Formula; Space group; Case; Method; Result; lab value
TeSO4; Cc, No. 9; O-site F (site 2 of 4), 1/16 substitution; r²SCAN; "M_tot per cell 1 μB; max. atomic spin moment ms 0.187 μB"; -
η-AuSn4; Ccce; -; PBEsol; heat of formation -0.13 eV atom⁻¹; AuSn4 (Aea2): formation enthalpy -39.5 kJ/mol (solution calorimetry)
ordered Sc5Sb1.5As1.5; P-62m, No. 189; As-site Ga, 1/6 substitution; HSE06; density of electronic states g(E) within roughly 0.4 eV on either side of the Fermi level 0.575 states/eV per atom; -
rock-salt ScSe; -; -; optB88-vdW; density of electronic states g(E) within roughly 0.4 eV on either side of the Fermi level 0.673 states/eV per atom; -
YZr2Pt9; P4/mmm, No. 123; neutral Pt monovacancy (site 1 of 4), 24-atom simulation cell; vdW-DF3-opt1; density of electronic states g(E) within roughly 0.4 eV on either side of the Fermi level 0.362 states/eV per atom; -
KInS(001) surface; Cmcm, No. 63; 12.0 Å slab; LDA; theoretical electronic band gap 0.96 eV; -
Ru2PtGa4; I4/mmm, No. 139; neutral He interstitial defect, 28-atom simulation cell; WC; density of electronic states g(E) within roughly 0.4 eV on either side of the Fermi level 0.410 states/eV per atom; -
ordered Cd0.375Hg0.5Zn0.125S; Pm, No. 6; -; HSE06; "theoretical widest DOS gap near the Fermi level EF 1.244 eV; theoretical highest occupied to lowest unoccupied eigenvalue gap 1.244 eV"; -